DFT results

With rev-vdW-DF2, we obtain for rhombohedral tin selenide Sn₅Se₆ in R3̄m (+1% biaxial strain in the (0001) plane) a DOS within ~0.4 eV of E_F of 0.463 states/eV per atom, a strain energy E_s of 0.823 meV per atom and an average in-plane stress (tensile positive) of 0.438 GPa.

Calculations on CaNbVO6 in Cm (+4.5% shear strain between [010] and [100]) with r2SCAN+rVV10 (remark: doubtful) yield a hole effective mass m_h* harmonically averaged over directions of 3.603 m_e.

With AM05, we obtain for A15 Zr₃Sn an atomic volume of 22 Å³/atom. As measured, Zr3Sn (Pm-3n) has a volume of 22.31 Å³/atom (diffraction).

With HSE06+D3, we obtain for monoclinic C5 Fe1 O5 in C2/c (-1.2% biaxial strain in the (100) plane) an electron effective mass m* of 3.02 m_e.

With SevenNet-l3i5 (machine-learned potential), we obtain for rhombohedral lithium ruthenium oxide LiRuO₃ in R3̄ a lowest zone-centre optic mode frequency (negative when imaginary) of 98.24 cm⁻¹.

With DFT-PBEsol, we obtain for tetragonal intermetallic NaCd₄Bi₃ in P4/mmm a DOS within ~0.2 eV of E_F of 0.407 states/eV per atom, a C11 of 47.57 GPa, a C12 of 13.81 GPa, a C13 of 28.48 GPa, a C33 of 68.73 GPa and a C44 of -7.37 GPa.

Calculations on B2CSe in I-42d with mBEEF yield an electron effective mass m* of 0.34 m_e.

With MACE-MPA-0 (machine-learned potential), we obtain for monoclinic Cu2 Hf1 S1 Se2 in C2/m (-2.4% uniaxial strain along [010]) a strain energy E_s of 3.233 meV per atom and a uniaxial stress σ (positive in tension) of -2.074 GPa.